Simulation summary

FeZnPb2O6 [R3], +1.5% uniaxial deformation along [0001]; r²SCAN; volume 13 A^3/atom
Sr4SeTe3 [Cmmm], +2.4% uniaxial strain along [100], other dimensions held; DSH; calculated E_gap 3.0 eV
C14H12N2O4 [P-1]; PET-OMAD-S+D3(BJ) (machine-learned potential); minimum optical phonon frequency ω_min at the Γ point (imaginary modes negative) 30.92 1/cm
C3NH5I, sheet, on the lattice of C3NH5Br; r²SCAN; calculated E_gap 3.9 eV
AuAgCu2In [R3m]; GGA-PBEsol; DOS within ~0.2 eV of E_F 0.325 states/eV per atom
SrBiFeNbO6 [R3], under biaxial strain of -2.25% in the (0001) plane, other dimensions fixed; PBE0-1/3; net magnetization 0.4 Bohr magnetons per atom
N [P63/mmc], +2% biaxial strain in the (0001) plane; HSE06+D3; calculated lowest direct band-gap energy E_dir 9.387 eV; vs observed: N2 (Pa-3): optical gap = 8.5 eV (film, 6 K, VUV absorption)
Ga4PAsSb2 [Amm2], at p = 1 GPa; DFT-LDA; volume 24 A^3/atom
HfZr5N5 [C2/m]; PET-OMAD-S (machine-learned potential); shear modulus (VRH average) 110.2 GPa; isotropic Young's modulus in the Voigt–Reuss–Hill (VRH) scheme 281.9 GPa; isotropic Poisson ratio (VRH) 0.279; isotropic aggregate V_P 6.578 km/s; v_t (polycrystal) 3.640 km/s; Debye characteristic temperature from elastic data 516.2 K
Rb2PbCd2Se4 [C2/m], at 2 GPa; r²SCAN; largest Cd–ligand distance in the first coordination shell 2.782 Å; relative volume variation -6.469 %
cesium tribromide [R-3m]; HSE; calculated E_gap 3.4 eV
SnSi3CGe3 [P3m1]; DFT-LDA; DOS within ~0.2 eV of E_F 0.060 states/eV per atom
MgNbO3 [Cmcm]; r²SCAN; DOS within ~0.2 eV of E_F 0.155 states/eV per atom
germanium diselenide [I-42d]; PET-MAD-S 1.6 (machine-learned potential); volume 28 A^3/atom
Pb2TaNbO7 [Amm2]; HSE; calculated lowest direct band-gap energy E_dir 3.461 eV
Hf4S2Se5Te [P3m1]; rev-vdW-DF2; DOS within ~0.4 eV of E_F 0.187 states/eV per atom
LaY2ScP4 [Imma], Imma order with 62% unlike pairs; PET-OMat-S (machine-learned potential); shear modulus (VRH average) 49.90 GPa; isotropic Young's modulus in the Voigt–Reuss–Hill (VRH) scheme 123.9 GPa; largest normal-mode wavenumber at the simulation cell's Brillouin-zone center 316.5 1/cm; energy relative to the P2/m ordering 10.86 meV/atom; isotropic Poisson ratio (VRH) 0.242; isotropic aggregate V_P 5.803 km/s
In5N3As2 [I4/mmm], at p = 12 GPa; r²SCAN; relative volume variation -11.45 %
D0a TiCu3; HSE; DOS within ~0.4 eV of E_F 0.441 states/eV per atom
Fe3Ni2 [P4/mmm]; GGA-PBEsol; volume 11 A^3/atom
B2 TiCo [Pm-3m]; TPSS; DOS within ~0.2 eV of E_F 0.783 states/eV per atom; average Fermi velocity 3.848 10⁵ m/s; spin polarisation near the Fermi level 63.92 %; maximum local spin moment 0.991 μB
Pt2AsN3 [P2_1]; PET-MAD-S 1.6 (machine-learned potential); ΔE_f 0.4 eV per atom
Nb2AuC [P6_3/mmc], +2% biaxial strain parallel to (11-20); r²SCAN; DOS within ~0.2 eV of E_F 0.518 states/eV per atom; strain energy per atom 11.95 meV/atom; mean biaxial stress (tension positive) 6.367 GPa
copper aluminum disulfide [P6_3/mmc]; GGA-PBEsol; direction-averaged hole mass m_h (harmonic mean) 0.701 mₑ; vs observed: CuAlS2 (I-42d): hole mass = 1.1 m_e (single crystal, heavy holes, topmost valence band V1, from exciton translation mass 1.0-1.3, exciton reflectivity analysis)